First-principles data

* GeSi13 (#8): Tersoff (force field) average volume per atom 20 A^3/atom
* SiGe (Pmma): PET-MAD-S 1.6 (machine-learned potential) average volume per atom 21 A^3/atom
* ordered NbAl0.5Ga0.5 (#13): r2SCAN average volume per atom 17 A^3/atom
* Ca2Sb2Zn (#12), (010) biaxial strain, ε = -1%: HSE06 average volume per atom 27 A^3/atom
* C2Cr3 (#62), at a pressure of 3 GPa: r2SCAN average volume per atom 9 A^3/atom; vs experiment: C2Cr3 (Pnma) at ambient pressure: volume 9.02 Å³/atom (diffraction)
* NbC (Immm): PET-OMat-S (machine-learned potential) average volume per atom 11 A^3/atom; vs experiment: NbC (Fm-3m): volume 11.16 Å³/atom (diffraction)
* HfTa2VC3 (R3m), +1% biaxial strain in the (0001) plane: PBEsol average volume per atom 12 A^3/atom
* CrNaSe2 (#164): LDA average volume per atom 19 A^3/atom; vs experiment: CrNaSe2 (R-3m): volume 20.50 Å³/atom (300 K, diffraction)
* Cl6GaRu (#148), (0001) biaxial strain, ε = +3%: HSE06 average volume per atom 22 A^3/atom
* CrWRh10 (Cm): PBEsol average volume per atom 13 A^3/atom
* Al4Co2CuNi (#166): r2SCAN average volume per atom 12 A^3/atom
* GeSc4Te3 (#221), (001) biaxial strain, ε = +2%: WC average volume per atom 25 A^3/atom
* 1T-PtSe2: rev-vdW-DF2 average volume per atom 21 A^3/atom; vs experiment: volume 20.18 Å³/atom (diffraction)
* O4Pb3 (#55), at a pressure of 9 GPa: r2SCAN average volume per atom 15 A^3/atom; vs experiment: O4Pb3 (P42/mbc) at ambient pressure: volume 18.20 Å³/atom (293 K, diffraction)
* AcCoO6Ru (#149), (10-10) biaxial strain, ε = -3%: r2SCAN average volume per atom 13 A^3/atom
* In4N3P (#8): r2SCAN average volume per atom 18 A^3/atom
* Al3AsP2 (#156): PET-MAD-S 1.6 (machine-learned potential) average volume per atom 21 A^3/atom
* ordered Cd0.75Zn0.25S0.75Te0.25 (#156), at a pressure of 1 GPa: Stillinger-Weber (force field) average volume per atom 25 A^3/atom
* CaWF6 (Fm-3m): PBEsol average volume per atom 19 A^3/atom
* C26H10N4 (P-1), at 2 GPa: r2SCAN+D3(BJ) average volume per atom 10 A^3/atom; vs experiment: C26H10N4 (P-1) at ambient pressure: volume 12.45 Å³/atom (100 K, diffraction)
* Au4Mg3Ta (#123): OFR2 average volume per atom 17 A^3/atom
* Al3PdY3Zn2 (#189): SevenNet-l3i5 (machine-learned potential) average volume per atom 20 A^3/atom
* AlCo2Rh (#123): MACE-MPA-0 (machine-learned potential) average volume per atom 13 A^3/atom
* alpha-SnSe (Pnma): rev-vdW-DF2 average volume per atom 27 A^3/atom; vs experiment: SnSe (Fm-3m): volume 27.27 Å³/atom (diffraction)